Calculated properties

formula	symmetry	system	theory	remark	result	experimental value
Ag2Zn2AlGaTe6	P1	-	HSE06	-	volume 30.3 Å³ per atom	-
Sn<sub>5</sub>Ge<sub>4</sub>C<sub>3</sub>	P3m1, #156	-	r2SCAN	-	formation energy 0.57 eV per atom	-
NiAs-type SnCu	-	-	PET-OMAD-S (machine-learned potential)	-	volume 18.2 Å³ per atom	volume = 19.33 Å³/atom (diffraction)
CsCdTlCl<sub>6</sub>	P312, #149	+0.75% equibiaxial strain in (0001)	r²SCAN+rVV10	-	energy relative to the unstrained cell 0.303 meV/atom; mean in-plane stress, positive in tension 0.196 GPa	-
AlP	P4<sub>2</sub>/mnm, #136	-	PBEsol	-	calculated smallest direct gap 1.742 eV	AlP (zincblende, F-43m): smallest direct gap = 3.62 eV (300 K, excitonic gap, photoluminescence)
Ca2NH	R-3m	-	GW (G0W0 from HSE06)	-	calculated band gap 3.38 eV	-
Hf4PdPt3Ge4	P-43m	-	PBEsol	without LO-TO splitting	highest zone-center phonon 212 cm⁻¹	-
In<sub>2</sub>Al<sub>2</sub>N<sub>3</sub>Sb	Pmm2, #25	-	r²SCAN+rVV10+SOC	-	volume 17.6 Å³ per atom	-